Relaxed structures from a DFT study of Ir on Ge's site in Ge (Fd-3m)

They can include metastable forms, forms that only their symmetry keeps from distorting, and reference structures, such as a clean host or a free molecule. Many lattices were held, and may come from another functional.

A supercell with the defect (63 Ge and 1 Ir atoms, charge -1), relaxed in r2SCAN:
64
Lattice="0 0 11.3609 0 -11.3609 0 11.3609 0 0" pbc="T T T"
Ge 6.391 -10.65 0.714
Ir 0.711 -10.649 0.715
Ge 3.535 -7.824 0.704
Ge 9.246 -7.823 0.723
Ge 0.711 -4.97 0.714
Ge 6.391 -4.97 0.713
Ge 3.537 -2.115 0.724
Ge 9.245 -2.115 0.704
Ge 10.711 -9.289 2.074
Ge 4.961 -9.23 2.134
Ge 2.13 -6.399 2.134
Ge 7.811 -6.39 2.132
Ge 4.97 -3.549 2.132
Ge 10.651 -3.541 2.133
Ge 7.82 -0.71 2.134
Ge 2.071 -0.649 2.074
Ge 3.536 -10.66 3.54
Ge 9.245 -10.64 3.54
Ge 0.7 -7.823 3.541
Ge 0.72 -2.115 3.539
Ge 6.392 -7.811 3.552
Ge 3.55 -4.969 3.553
Ge 9.232 -4.97 3.553
Ge 6.39 -2.129 3.553
Ge 2.13 -9.23 4.965
Ge 7.811 -9.231 4.973
Ge 4.97 -6.391 4.973
Ge 10.652 -6.39 4.974
Ge 2.129 -3.549 4.973
Ge 7.812 -3.548 4.973
Ge 4.97 -0.708 4.973
Ge 10.652 -0.709 4.965
Ge 0.711 -10.65 6.394
Ge 6.391 -10.65 6.394
Ge 3.55 -7.811 6.395
Ge 9.232 -7.811 6.393
Ge 0.71 -4.969 6.394
Ge 6.391 -4.97 6.395
Ge 3.549 -2.129 6.393
Ge 9.233 -2.128 6.395
Ge 4.97 -9.231 7.815
Ge 10.652 -9.23 7.823
Ge 2.13 -6.39 7.814
Ge 7.813 -6.391 7.816
Ge 4.97 -3.548 7.816
Ge 10.654 -3.548 7.816
Ge 2.131 -0.709 7.824
Ge 7.813 -0.708 7.815
Ge 9.246 -10.659 9.249
Ge 3.537 -10.641 9.248
Ge 0.721 -7.823 9.247
Ge 6.39 -7.811 9.236
Ge 3.55 -4.97 9.236
Ge 9.233 -4.968 9.236
Ge 0.701 -2.114 9.25
Ge 6.392 -2.128 9.236
Ge 2.07 -9.29 10.714
Ge 7.82 -9.23 10.655
Ge 4.969 -6.391 10.656
Ge 10.652 -6.398 10.654
Ge 2.131 -3.541 10.655
Ge 7.812 -3.549 10.656
Ge 4.962 -0.709 10.655
Ge 10.712 -0.647 10.716

A supercell with the defect (215 Ge and 1 Ir atoms, charge -1), relaxed in r2SCAN:
216
Lattice="0 0 17.0413 0 -17.0413 0 17.0413 0 0" pbc="T T T"
Ge 6.381 -16.34 0.702
Ge 12.084 -16.329 0.712
Ge 3.5 -13.554 0.704
Ge 9.232 -13.495 0.709
Ge 14.88 -13.459 0.748
Ge 0.708 -10.663 0.712
Ge 6.375 -10.671 0.71
Ge 12.052 -10.632 0.717
Ge 3.551 -7.814 0.706
Ge 9.227 -7.807 0.712
Ge 14.915 -7.812 0.708
Ge 0.718 -4.961 0.702
Ge 6.399 -4.979 0.705
Ge 12.091 -4.955 0.71
Ge 3.564 -2.144 0.704
Ge 9.235 -2.13 0.706
Ge 14.972 -2.081 0.703
Ir 0.608 -16.231 0.81
Ge 2.068 -0.649 1.939
Ge 4.965 -14.912 2.129
Ge 10.656 -14.909 2.132
Ge 2.115 -12.095 2.133
Ge 7.809 -12.073 2.13
Ge 13.46 -12.039 2.14
Ge 4.964 -9.238 2.129
Ge 10.638 -9.217 2.133
Ge 16.33 -9.235 2.132
Ge 2.129 -6.388 2.125
Ge 7.811 -6.391 2.127
Ge 13.493 -6.389 2.13
Ge 4.982 -3.562 2.12
Ge 10.658 -3.544 2.13
Ge 16.331 -3.544 2.129
Ge 7.808 -0.708 2.125
Ge 13.514 -0.696 2.134
Ge 16.278 -14.859 2.183
Ge 3.5 -16.337 3.488
Ge 9.232 -16.332 3.546
Ge 6.389 -13.494 3.547
Ge 3.541 -10.663 3.543
Ge 0.712 -7.812 3.546
Ge 6.388 -7.812 3.545
Ge 3.553 -4.967 3.541
Ge 9.232 -4.968 3.545
Ge 14.914 -4.969 3.547
Ge 0.716 -2.08 3.488
Ge 6.387 -2.133 3.54
Ge 12.083 -2.121 3.544
Ge 14.88 -16.294 3.582
Ge 0.671 -13.46 3.582
Ge 12.065 -13.483 3.559
Ge 9.225 -10.647 3.551
Ge 14.903 -10.644 3.559
Ge 12.068 -7.805 3.551
Ge 2.115 -14.908 4.947
Ge 2.126 -3.522 4.937
Ge 4.941 -0.706 4.937
Ge 16.328 -0.696 4.948
Ge 7.809 -14.911 4.969
Ge 13.46 -14.902 5.002
Ge 4.964 -12.075 4.967
Ge 10.641 -12.067 4.975
Ge 16.322 -12.039 5.003
Ge 2.126 -9.235 4.97
Ge 7.804 -9.229 4.971
Ge 13.487 -9.22 4.975
Ge 4.967 -6.39 4.967
Ge 10.649 -6.383 4.971
Ge 16.332 -6.388 4.968
Ge 7.809 -3.546 4.966
Ge 13.494 -3.545 4.967
Ge 10.655 -0.705 4.97
Ge 0.708 -16.329 6.378
Ge 6.375 -16.332 6.371
Ge 12.052 -16.324 6.41
Ge 3.541 -13.498 6.378
Ge 9.225 -13.491 6.394
Ge 14.903 -13.483 6.397
Ge 6.384 -10.653 6.388
Ge 0.704 -10.631 6.41
Ge 12.07 -10.65 6.392
Ge 3.548 -7.813 6.384
Ge 9.23 -7.81 6.388
Ge 14.912 -7.805 6.394
Ge 0.71 -4.956 6.371
Ge 6.392 -4.971 6.383
Ge 12.073 -4.964 6.389
Ge 3.547 -2.127 6.377
Ge 9.233 -2.128 6.384
Ge 14.918 -2.121 6.378
Ge 4.964 -14.912 7.804
Ge 10.638 -14.908 7.824
Ge 16.33 -14.909 7.807
Ge 2.126 -12.071 7.807
Ge 7.804 -12.07 7.813
Ge 13.487 -12.066 7.821
Ge 4.965 -9.231 7.81
Ge 10.649 -9.229 7.812
Ge 16.329 -9.217 7.825
Ge 2.129 -6.386 7.801
Ge 7.809 -6.389 7.809
Ge 13.491 -6.383 7.813
Ge 4.969 -3.549 7.8
Ge 10.651 -3.544 7.81
Ge 16.332 -3.544 7.804
Ge 2.127 -0.706 7.803
Ge 7.806 -0.709 7.801
Ge 13.491 -0.705 7.806
Ge 3.551 -16.335 9.227
Ge 9.227 -16.329 9.235
Ge 14.915 -16.333 9.229
Ge 0.712 -13.495 9.23
Ge 6.388 -13.496 9.229
Ge 12.068 -13.491 9.237
Ge 3.548 -10.657 9.229
Ge 9.231 -10.653 9.231
Ge 14.912 -10.647 9.236
Ge 0.709 -7.806 9.235
Ge 6.391 -7.813 9.228
Ge 12.074 -7.81 9.231
Ge 3.553 -4.973 9.221
Ge 9.234 -4.97 9.228
Ge 14.917 -4.968 9.23
Ge 0.714 -2.13 9.226
Ge 6.393 -2.132 9.221
Ge 12.077 -2.128 9.229
Ge 7.811 -14.914 10.65
Ge 4.97 -6.393 10.649
Ge 2.133 -3.555 10.644
Ge 7.813 -3.549 10.649
Ge 4.976 -0.713 10.644
Ge 2.129 -14.916 10.653
Ge 13.493 -14.912 10.653
Ge 4.967 -12.074 10.652
Ge 10.649 -12.07 10.658
Ge 16.332 -12.073 10.653
Ge 2.129 -9.24 10.656
Ge 7.809 -9.232 10.652
Ge 13.491 -9.229 10.658
Ge 10.652 -6.389 10.652
Ge 16.335 -6.391 10.65
Ge 13.494 -3.546 10.651
Ge 10.66 -0.708 10.656
Ge 16.336 -0.708 10.653
Ge 0.718 -16.339 12.08
Ge 6.399 -16.336 12.062
Ge 12.091 -16.331 12.086
Ge 3.553 -13.5 12.074
Ge 9.232 -13.496 12.074
Ge 14.914 -13.494 12.072
Ge 0.71 -10.67 12.086
Ge 6.392 -10.658 12.07
Ge 12.073 -10.652 12.078
Ge 3.553 -7.82 12.068
Ge 9.234 -7.813 12.071
Ge 14.917 -7.812 12.073
Ge 0.716 -4.979 12.062
Ge 6.395 -4.974 12.067
Ge 12.078 -4.971 12.07
Ge 3.557 -2.137 12.058
Ge 9.24 -2.132 12.068
Ge 14.92 -2.133 12.073
Ge 4.982 -14.921 13.479
Ge 10.658 -14.912 13.498
Ge 16.331 -14.912 13.497
Ge 2.126 -12.104 13.519
Ge 7.809 -12.075 13.496
Ge 13.494 -12.074 13.497
Ge 4.969 -9.241 13.492
Ge 10.651 -9.231 13.497
Ge 16.332 -9.237 13.498
Ge 2.133 -6.397 13.486
Ge 7.813 -6.393 13.492
Ge 13.494 -6.39 13.495
Ge 4.974 -3.554 13.487
Ge 16.341 -3.563 13.478
Ge 10.66 -3.549 13.492
Ge 2.146 -0.727 13.489
Ge 7.817 -0.713 13.486
Ge 13.523 -0.708 13.519
Ge 3.564 -16.337 14.897
Ge 9.235 -16.335 14.911
Ge 6.387 -13.501 14.908
Ge 12.083 -13.498 14.92
Ge 3.547 -10.664 14.914
Ge 9.233 -10.658 14.914
Ge 14.918 -10.663 14.92
Ge 0.714 -7.815 14.911
Ge 6.393 -7.821 14.909
Ge 12.077 -7.813 14.914
Ge 3.557 -4.983 14.904
Ge 9.24 -4.973 14.909
Ge 14.921 -4.968 14.908
Ge 0.715 -2.145 14.896
Ge 6.403 -2.137 14.904
Ge 12.083 -2.127 14.914
Ge 14.972 -16.339 14.961
Ge 0.716 -13.553 14.961
Ge 7.808 -14.916 16.333
Ge 13.514 -14.908 16.346
Ge 4.941 -12.104 16.335
Ge 10.655 -12.071 16.337
Ge 16.328 -12.094 16.346
Ge 2.127 -9.238 16.335
Ge 7.806 -9.24 16.333
Ge 13.491 -9.235 16.336
Ge 4.975 -6.397 16.328
Ge 10.66 -6.385 16.333
Ge 16.336 -6.388 16.333
Ge 2.146 -3.552 16.314
Ge 7.817 -3.555 16.329
Ge 13.523 -3.523 16.334
Ge 4.972 -0.727 16.314
Ge 10.659 -0.706 16.335
Ge 2.068 -15.102 16.392
Ge 16.521 -0.65 16.391

A supercell with the defect (63 Ge and 1 Ir atoms, charge -1), relaxed in HSE06 with r2SCAN's correction to the forces for the k-mesh:
64
Lattice="0 0 11.3504 0 -11.3504 0 11.3504 0 0" pbc="T T T"
Ir 0.71 -10.642 0.709
Ge 6.385 -10.642 0.709
Ge 3.534 -7.818 0.7
Ge 9.237 -7.818 0.717
Ge 0.71 -4.967 0.709
Ge 6.385 -4.967 0.709
Ge 3.534 -2.115 0.717
Ge 9.237 -2.115 0.7
Ge 10.698 -9.279 2.071
Ge 4.957 -9.222 2.129
Ge 2.127 -6.392 2.129
Ge 7.804 -6.385 2.128
Ge 4.964 -3.545 2.128
Ge 10.64 -3.538 2.129
Ge 2.07 -0.651 2.071
Ge 7.811 -0.708 2.129
Ge 3.534 -10.65 3.532
Ge 9.237 -10.633 3.532
Ge 0.702 -7.818 3.532
Ge 6.386 -7.805 3.545
Ge 3.547 -4.966 3.545
Ge 9.224 -4.967 3.545
Ge 0.719 -2.115 3.532
Ge 6.385 -2.128 3.545
Ge 2.127 -9.222 4.958
Ge 7.804 -9.223 4.966
Ge 4.964 -6.385 4.965
Ge 10.642 -6.385 4.966
Ge 2.126 -3.545 4.966
Ge 7.804 -3.545 4.965
Ge 4.964 -0.707 4.966
Ge 10.64 -0.708 4.958
Ge 0.71 -10.642 6.384
Ge 6.385 -10.642 6.384
Ge 3.547 -7.805 6.384
Ge 9.224 -7.805 6.383
Ge 0.71 -4.967 6.384
Ge 6.385 -4.967 6.384
Ge 3.547 -2.128 6.383
Ge 9.224 -2.128 6.384
Ge 4.964 -9.223 7.805
Ge 10.64 -9.222 7.813
Ge 2.126 -6.385 7.805
Ge 7.804 -6.385 7.805
Ge 4.964 -3.545 7.805
Ge 10.642 -3.545 7.805
Ge 2.127 -0.708 7.813
Ge 7.804 -0.707 7.805
Ge 9.237 -10.65 9.235
Ge 3.534 -10.633 9.235
Ge 0.719 -7.818 9.235
Ge 6.385 -7.805 9.223
Ge 3.547 -4.967 9.223
Ge 9.224 -4.966 9.223
Ge 0.702 -2.115 9.235
Ge 6.386 -2.128 9.223
Ge 7.811 -9.222 10.642
Ge 4.964 -6.385 10.643
Ge 10.64 -6.392 10.642
Ge 2.127 -3.538 10.642
Ge 7.804 -3.545 10.643
Ge 4.957 -0.708 10.642
Ge 2.07 -9.279 10.699
Ge 10.698 -0.651 10.699

A supercell with the defect (63 Ge and 1 Ir atoms, charge -1), relaxed in PBEsol with r2SCAN's correction to the forces for the k-mesh:
64
Lattice="0 0 11.4023 0 -11.4023 0 11.4023 0 0" pbc="T T T"
Ir 0.764 -10.74 0.663
Ge 6.415 -10.69 0.713
Ge 9.302 -7.876 0.719
Ge 3.561 -7.836 0.705
Ge 0.713 -4.988 0.713
Ge 6.418 -4.993 0.722
Ge 3.536 -2.109 0.734
Ge 9.26 -2.135 0.707
Ge 10.812 -9.387 2.015
Ge 4.978 -9.263 2.139
Ge 2.137 -6.419 2.142
Ge 7.853 -6.428 2.13
Ge 4.983 -3.559 2.137
Ge 10.688 -3.553 2.14
Ge 7.842 -0.713 2.145
Ge 2.073 -0.647 2.122
Ge 9.302 -10.683 3.526
Ge 0.706 -7.877 3.525
Ge 3.562 -10.697 3.566
Ge 6.422 -7.842 3.559
Ge 3.566 -4.988 3.565
Ge 9.267 -4.997 3.559
Ge 0.719 -2.136 3.567
Ge 6.411 -2.143 3.567
Ge 2.138 -9.26 4.984
Ge 7.853 -9.272 4.974
Ge 4.991 -6.416 4.986
Ge 10.696 -6.429 4.973
Ge 2.14 -3.568 5.001
Ge 7.841 -3.566 4.987
Ge 4.992 -0.716 5.002
Ge 10.685 -0.712 4.985
Ge 0.714 -10.69 6.415
Ge 6.418 -10.68 6.409
Ge 3.566 -7.837 6.415
Ge 9.267 -7.842 6.405
Ge 0.701 -4.993 6.409
Ge 6.413 -4.988 6.415
Ge 3.556 -2.133 6.425
Ge 9.263 -2.141 6.416
Ge 4.983 -9.265 7.844
Ge 10.689 -9.262 7.849
Ge 2.14 -6.4 7.834
Ge 7.842 -6.416 7.836
Ge 4.984 -3.559 7.843
Ge 10.692 -3.556 7.846
Ge 7.827 -0.715 7.835
Ge 2.13 -0.703 7.863
Ge 3.536 -10.669 9.294
Ge 9.261 -10.694 9.266
Ge 0.72 -7.835 9.266
Ge 6.412 -7.836 9.26
Ge 3.556 -4.977 9.27
Ge 9.263 -4.986 9.261
Ge 0.692 -2.107 9.296
Ge 6.404 -2.132 9.27
Ge 7.843 -9.258 10.69
Ge 4.992 -6.401 10.686
Ge 10.685 -6.417 10.69
Ge 7.827 -3.567 10.687
Ge 2.13 -3.539 10.7
Ge 4.968 -0.704 10.699
Ge 2.072 -9.282 10.754
Ge 10.704 -0.644 10.757

A supercell with the defect (63 Ge and 1 Ir atoms, charge -1), relaxed in PBEsol with r2SCAN's correction to the forces for the k-mesh:
64
Lattice="0 0 11.4023 0 -11.4023 0 11.4023 0 0" pbc="T T T"
Ir 0.714 -10.691 0.712
Ge 6.415 -10.691 0.712
Ge 3.548 -7.856 0.701
Ge 9.281 -7.856 0.723
Ge 0.714 -4.989 0.712
Ge 6.415 -4.989 0.712
Ge 3.548 -2.123 0.723
Ge 9.281 -2.123 0.701
Ge 4.978 -9.264 2.138
Ge 10.756 -9.331 2.071
Ge 2.137 -6.423 2.138
Ge 7.839 -6.414 2.138
Ge 4.987 -3.562 2.138
Ge 10.689 -3.552 2.138
Ge 7.848 -0.711 2.138
Ge 2.07 -0.644 2.071
Ge 3.548 -10.702 3.546
Ge 9.281 -10.68 3.546
Ge 0.703 -7.856 3.546
Ge 0.725 -2.123 3.546
Ge 6.415 -7.841 3.561
Ge 3.563 -4.989 3.561
Ge 9.266 -4.99 3.561
Ge 6.414 -2.138 3.561
Ge 2.137 -9.264 4.979
Ge 7.839 -9.264 4.989
Ge 4.986 -6.414 4.988
Ge 10.689 -6.414 4.989
Ge 2.136 -3.562 4.989
Ge 7.84 -3.561 4.988
Ge 4.987 -0.711 4.989
Ge 10.689 -0.711 4.979
Ge 0.714 -10.691 6.413
Ge 6.415 -10.691 6.413
Ge 3.563 -7.841 6.413
Ge 9.266 -7.841 6.413
Ge 0.714 -4.989 6.413
Ge 6.415 -4.989 6.413
Ge 3.563 -2.138 6.413
Ge 9.266 -2.138 6.413
Ge 4.987 -9.264 7.841
Ge 2.136 -6.414 7.841
Ge 7.84 -6.414 7.841
Ge 4.986 -3.561 7.841
Ge 10.689 -3.562 7.841
Ge 7.839 -0.711 7.841
Ge 10.689 -9.264 7.85
Ge 2.137 -0.711 7.85
Ge 3.548 -10.68 9.279
Ge 9.281 -10.702 9.279
Ge 0.725 -7.856 9.279
Ge 6.414 -7.841 9.265
Ge 3.563 -4.99 9.265
Ge 9.266 -4.989 9.265
Ge 0.703 -2.123 9.279
Ge 6.415 -2.138 9.265
Ge 7.848 -9.264 10.691
Ge 4.987 -6.414 10.691
Ge 10.689 -6.423 10.691
Ge 2.137 -3.552 10.691
Ge 7.839 -3.562 10.691
Ge 4.978 -0.711 10.691
Ge 2.07 -9.331 10.758
Ge 10.756 -0.644 10.758
